DFT results

CoNiSi4 (P4/mmm, #123), under 3 GPa by GFN1-xTB (tight binding) → cell volume per atom 13.8 A^3/atom
ordered Hf0.5Zr0.5O2 (P21/m, #11), -0.5% uniaxial strain parallel to [100] by DFT (PBEsol) → maximum first-shell bond length around hafnium 2.065 angstrom, average Poisson strain 0.056 %
ordered W0.25Mo0.75O3 (Pm, #6), under biaxial strain of +2.4% in the (001) plane by r2SCAN+rVV10 → lowest optical phonon frequency at Γ (imaginary shown as negative) 51.48 cm-1
LiCu4PAs2 (P4/mmm) by DFT (PBE) → calculated band gap 0.00 eV
Ca4GeBr4 (P-43m, #215) by DFT (LDA) → cell volume per atom 32.9 A^3/atom
Ti2Co3Al3 (P-4m2, #115), under biaxial strain of -0.75% in the (001) plane by EAM (force field) → cell volume per atom 14.6 A^3/atom
ZrWN2 (P-3m1, #164) by PET-OMat-S (machine-learned potential) → elastic constant C44 232.7 GPa, Poisson's ratio (Voigt–Reuss–Hill average) 0.226, longitudinal wave velocity of the polycrystalline aggregate 6.981 km s⁻¹, transverse acoustic velocity vT in polycrystalline form 4.155 km s⁻¹, θD^el 612.5 K
FePb2TaO6 (Pmma, #51) by rSCAN (remark: not the ground state) → largest local spin magnetic moment μ_spin 4.141 μ_B; vs observed: FePb2TaO6 (alloy, R3m): ordered moment = 3.08 μB (for Fe, 10 K, neutron powder diffraction)
Bi2IrCoO6 (P4mm) by hybrid DFT (HSE06) → calculated band gap 0.00 eV
Ga2Al2AsSb3 (P-4m2) by DFT (PBEsol) → B0 56 GPa
WTi3Te8 (Imm2) by optB88-vdW → cell volume per atom 28.6 A^3/atom
NiSe2 (Pa-3, #205), under biaxial strain of -1.5% in the (111) plane by DFT (PBEsol) → a 5.803 angstrom, theoretical density 7.369 g/cm3, mean nearest-neighbour distance 2.393 angstrom, shortest bond length from Se to its first coordination sphere 2.382 angstrom, maximum first-shell bond length around selenium 2.590 angstrom, strain perpendicular to the (111) plane 1.369 %; vs observed: unstrained NiSe2 (Pa-3): a = 5.96 Å (powder); unstrained NiSe2 (pyrite, Pa-3): density = 6.72 g/cm³ (powder, 298 K, pycnometry)
VSnPtSe6 (P3m1), +2% biaxial strain in the (0001) plane by rev-vdW-DF2 → cell volume per atom 22.8 A^3/atom
In3B2As5 (R3m, #160) by PET-OMat-S (machine-learned potential) → lowest optical phonon frequency at Γ (imaginary shown as negative) 28.93 cm-1
Tl2Te5 (I4/m) by PET-MAD-S 1.6 (machine-learned potential) → ΔHf -0.11 eV per atom
NbMo (Cmmm, #65), under 8 GPa by DFT (PBE) → lowest optical phonon frequency at Γ (imaginary shown as negative) 196.6 cm-1
YVB4 (Pmmm) by DFT (PBEsol) → cell volume per atom 9.7 A^3/atom
Rb2CdHfSe4 (P-6m2), +1.5% biaxial strain in the (0001) plane, other dimensions held by optB88-vdW (remark: doubtful) → density of states N(E) averaged over approximately EF ± 0.2 eV 0.576 states/eV per atom
Ca2TiSnO6 (Pmm2, #25) by DFT (PBEsol) → theoretical density 4.538 g/cm3, mean nearest-neighbour distance 2.012 angstrom, a 3.919 angstrom, length of lattice vector b 7.800 angstrom, c 4.102 angstrom, average Ca-site bond length (8 nearest neighbors) 2.618 angstrom
ZrMo3Fe3Si6 (Cmm2, #35) by PET-OMat-S (machine-learned potential) (remark: not the ground state) → ΔHf -0.33 eV per atom
CuNi3Sn2Bi (Cm, #8), +2% uniaxial strain parallel to [001] by DFT (PBEsol) → density of states N(E) averaged over approximately EF ± 0.2 eV 0.528 states/eV per atom, energy relative to the unstrained structure 1.392 meV/atom, stress along the uniaxial loading direction (positive for tension) 1.154 GPa
Ti2CO2 (I-4m2, #119), under biaxial strain of -1.2% in the (110) plane by PBE+D3(BJ) → a 3.271 angstrom, c 11.57 angstrom, theoretical density 3.751 g/cm3, mean nearest-neighbour distance 1.879 angstrom, shortest bond length from Ti to its first coordination sphere 1.839 angstrom, maximum first-shell bond length around titanium 2.038 angstrom
In2GaAs3 (I-4m2, #119) by PET-MAD-S 1.6 (machine-learned potential) → B0 57 GPa
SnZr2CGe2 (I-4m2, #119), under biaxial strain of -1.5% in the (001) plane by DFT (r2SCAN) (remark: doubtful) → energy relative to the unstrained structure 2.171 meV/atom
ordered Ti0.5Zr0.5O2 (P-4m2, #115) by DFT (PBE) → lowest optical phonon frequency at Γ (imaginary shown as negative) -141.9 cm-1, average ε∞ 6.846, direction-averaged n(0) 2.616, birefringence n∥ − n⊥ relative to the optic axis -0.349; vs observed: Ti0.5Zr0.5O2 (Pbcn): refractive index = 2.2 (film, at 500 nm)
BaSrMn2O6 (P-6m2, #187), -2.4% uniaxial strain parallel to [1-100] by rSCAN (remark: not the ground state) → largest local spin magnetic moment μ_spin 2.782 μ_B
NbTaN2 (P-6m2), on the lattice of NbVN2 by MS2 → density of states N(E) averaged over approximately EF ± 0.2 eV 0.081 states/eV per atom
BiSb3Se2Te4 (Cm, #8), +1.5% uniaxial strain parallel to [010] by PBE+D3(BJ) → maximum first-shell bond length around antimony 3.127 angstrom, average Poisson strain -0.501 %
Sn2Mo2S7Se (P3m1), +0.5% uniaxial strain along [11-20] by PBE+D3(BJ) → cell volume per atom 19.8 A^3/atom
MoP (P63/mmc, #194) by DFT (PBEsol) → cell volume per atom 14.2 A^3/atom; vs observed: MoP (P-6m2): volume = 14.35 Å³/atom (diffraction)
B5P4Sb (Imm2, #44) by PET-MAD-S 1.6 (machine-learned potential) (remark: without LO-TO splitting) → ω_max(Γ) 795 cm-1
GaSe, two-dimensional crystal by DFT (PBE) → electron affinity (EA) 3.98 eV